Simulation summary

BaSrO2 (Imma, orthorhombic), ordered, space group P-1 by DFT-LDA => average volume per atom 18.5 Å³/atom
Sn3SiC2 (P3m1), at 0.5 GPa by MACE-MPA-0 (machine-learned potential) => average volume per atom 18.8 Å³/atom
Ca4Ni6SO16 (Fmm2, orthorhombic) by PBE+U => average volume per atom 15.0 Å³/atom
BaPbO3 (Imma), +1% uniaxial strain along [100], other dimensions held by DFT (PBEsol) (remark: doubtful: the gap is so narrow that the bands may be inverted) => hole effective mass (harmonic mean over directions) 1.628 m0
Mg2CeCu9 (P6_3/mmc, hexagonal) by r2SCAN+D3(BJ) (remark: doubtful) => DOS near EF (about ±0.4 eV) 0.796 states/eV per atom
Zr3Ta3Ga4 (Amm2), -1.6% biaxial strain in the (001) plane by DFT (PBE) => lattice parameter a 3.484 Å, b-axis length 9.948 Å, c-axis length 10.30 Å, density ρ 10.18 g/cm³, mean nearest-neighbour (NN) spacing 2.629 Å, shortest bond length from Ga to its first coordination sphere 2.490 Å
TiO2-II (Pbcn, orthorhombic), under an applied pressure of 6 GPa by MACE-MPA-0 (machine-learned potential) => average volume per atom 10.3 Å³/atom; vs measured: TiO2 (P42/mnm) at ambient pressure: volume = 10.41 Å³/atom (diffraction)
CoAg2Cu (Pmm2, orthorhombic), under an applied pressure of 3 GPa by DFT-LDA => net spin moment 0.41 μB per atom
Co2PtNi5 (P4/mmm, tetragonal) by AM05 => average volume per atom 11.0 Å³/atom
Al3GaAs4 (P3m1, trigonal) by DFT-LDA => calculated E_gap 0.99 eV; vs measured: Ga0.25Al0.75As (alloy, F-43m): band gap = 2.0 eV (300 K, indirect, Schottky barrier photoresponse)
SrMnBi2 (I-4m2, tetragonal), uniaxially strained by +2.25% along [110] by B3LYP (remark: doubtful: the step to a band edge, which was taken from another method's bands, may not hold here) => calculated smallest direct gap 1.060 eV
L12 NbZn3 by PET-OMat-S (machine-learned potential) => heat of formation -0.17 eV atom⁻¹
rock salt SrS by TASK => electron effective mass 0.43 m0
SnS2 (Fd-3m, cubic) by PBE+D3(BJ) => lattice parameter a 10.35 Å, density ρ 4.381 g/cm³, mean nearest-neighbour (NN) spacing 2.580 Å, minimum pair distance r_min around Sn sites 2.580 Å; vs measured: SnS2 (berndtite, P-3m1): density = 4.5 g/cm³ (synthetic)
In6GaAs7 (R3m, rhombohedral), +0.5% isotropic strain within the (0001) plane by DFT (PBE) => (0001) out-of-plane strain -0.290 %
PbSiC2 (R3m, rhombohedral) by SevenNet-l3i5 (machine-learned potential) => bulk modulus 115 GPa